Calculated properties

formula & symmetry & system & theory & result & expt. \\
\hline
ZrTiN (zirconium titanium nitride) & Cmmm & - & DFT (PBE) & a-axis lattice constant 7.031 Å; b-axis length 7.673 Å; lattice parameter c 3.174 Å; density 5.938 g/cm^3; average nearest-neighbor distance 2.158 Å; shortest N–X distance (X in the first shell) 2.113 Å & - \\
zeta′-Ag$_{2}$Ga & - & - & DFT (PBEsol) & a-axis lattice constant 7.650 Å; lattice parameter c 2.886 Å; density 9.720 g/cm^3; average nearest-neighbor distance 2.708 Å & - \\
ZrTa$_{2}$Si$_{6}$ (zirconium tantalum silicide) & C222 & -1.6% biaxial strain in the (010) plane & r2SCAN meta-GGA & a-axis lattice constant 4.791 Å; b-axis length 8.410 Å; lattice parameter c 6.554 Å; density 7.818 g/cm^3; average nearest-neighbor distance 2.559 Å; shortest Zr–X distance (X in the first shell) 2.632 Å & - \\
RuPd$_{2}$NiGe$_{2}$ (ruthenium palladium nickel germanide) & P$\bar{4}$m2 & +1% biaxial strain in the (001) plane & DFT (PBEsol) & a-axis lattice constant 3.671 Å; lattice parameter c 6.343 Å; density 10.06 g/cm^3; average nearest-neighbor distance 2.422 Å; shortest Ru–X distance (X in the first shell) 2.419 Å; largest Ru–ligand distance in the first coordination shell 2.596 Å & - \\
B2 TiRu & Pm-3m & +3.6% biaxial strain in the (111) plane & DFT (PBE) & a-axis lattice constant 3.125 Å; density 8.129 g/cm^3; average nearest-neighbor distance 2.586 Å; shortest Ru–X distance (X in the first shell) 2.586 Å; largest Ru–ligand distance in the first coordination shell 2.745 Å; lattice strain perpendicular to the (111) planes -3.071 % & unstrained TiRu (CsCl type, Pm-3m): a = 3.06 Å \\
Ba$_{2}$LaFe$_{3}$O$_{9}$ (barium lanthanum iron oxide) & P$\bar{3}$m1 & at 2.5 GPa & DFT-LDA & a-axis lattice constant 5.402 Å; lattice parameter c 6.585 Å; density 7.234 g/cm^3; average nearest-neighbor distance 2.058 Å; shortest O–X distance (X in the first shell) 1.901 Å; largest O–ligand distance in the first coordination shell 1.917 Å & - \\
MnNb4C2S4 & P2/m & uniaxial [100] strain of +3% & DFT (PBEsol) & a-axis lattice constant 5.816 Å; b-axis length 3.241 Å; lattice parameter c 8.453 Å; density 6.199 g/cm^3; average nearest-neighbor distance 2.250 Å; shortest C–X distance (X in the first shell) 2.185 Å & - \\
YbHfWO$_{6}$ (ytterbium hafnium tungsten oxide) & P4mm & - & DFT (PBEsol) & a-axis lattice constant 3.865 Å; lattice parameter c 8.027 Å; density 8.742 g/cm^3 & - \\
Mg3Zn5S7Se & P3m1 & - & DFT (PBEsol) & a-axis lattice constant 3.886 Å; lattice parameter c 25.48 Å; density 3.505 g/cm^3; average nearest-neighbor distance 2.356 Å; shortest Mg–X distance (X in the first shell) 2.403 Å; largest Mg–ligand distance in the first coordination shell 2.452 Å & - \\
TiTaNbC$_{3}$ (titanium tantalum niobium carbide) & I4mm & -0.5% uniaxial strain along [110] & r2SCAN meta-GGA & a-axis lattice constant 3.131 Å; lattice parameter c 13.29 Å; density 9.121 g/cm^3; average nearest-neighbor distance 2.176 Å; shortest C–X distance (X in the first shell) 2.161 Å; largest C–ligand distance in the first coordination shell 2.300 Å & - \\
AuCu$_{2}$SbO$_{4}$ & P2/m & - & DFT (PBEsol) & a-axis lattice constant 4.324 Å; b-axis length 5.508 Å; lattice parameter c 4.426 Å; density 8.056 g/cm^3; average nearest-neighbor distance 2.014 Å; conventional unit cell angle β 94.53 deg & - \\
Sr$_{2}$HfSnO$_{6}$ (strontium hafnium tin oxide) & Fm$\bar{3}$m & - & DFT (PBEsol) & a-axis lattice constant 8.155 Å; density 6.961 g/cm^3; average nearest-neighbor distance 2.208 Å & - \\
RbBSe$_{3}$ & P2$_{1}$/c & +0.8% biaxial strain in the (100) plane & r2SCAN meta-GGA & a-axis lattice constant 7.322 Å; b-axis length 12.60 Å; lattice parameter c 6.274 Å; density 3.951 g/cm^3; average nearest-neighbor distance 2.358 Å; shortest Se–X distance (X in the first shell) 2.048 Å & RbBSe3 (P21/c): a = 7.279, b = 12.385, c = 6.169 Å (X-ray diffraction, on the paper's own axes) \\
cubic cesium tin triiodide & Pm$\bar{3}$m & -1.6% biaxial strain in the (111) plane & DFT (PBEsol) & a-axis lattice constant 6.136 Å; density 4.549 g/cm^3; average nearest-neighbor distance 3.311 Å; shortest Cs–X distance (X in the first shell) 4.285 Å; largest Cs–ligand distance in the first coordination shell 4.393 Å; lattice strain perpendicular to the (111) planes 2.090 % & unstrained CsSnI3 (α, cubic perovskite, Pm-3m): a = 6.219 Å (high-temperature phase, stable above 426 K) \\
CoNi3Si4 & R3 & -1% uniaxial strain along [0001] & DFT (PBEsol) & a-axis lattice constant 6.312 Å; lattice parameter c 7.570 Å; density 6.625 g/cm^3; average nearest-neighbor distance 2.328 Å; shortest Co–X distance (X in the first shell) 2.283 Å; largest Co–ligand distance in the first coordination shell 2.382 Å & - \\
TaVO$_{5}$ (tantalum vanadium oxide) & P2$_{1}$/m & -2% uniaxial strain along [100] & r2SCAN meta-GGA & a-axis lattice constant 3.838 Å; b-axis length 3.730 Å; lattice parameter c 12.45 Å; density 5.813 g/cm^3; average nearest-neighbor distance 1.812 Å; shortest Ta–X distance (X in the first shell) 1.904 Å & - \\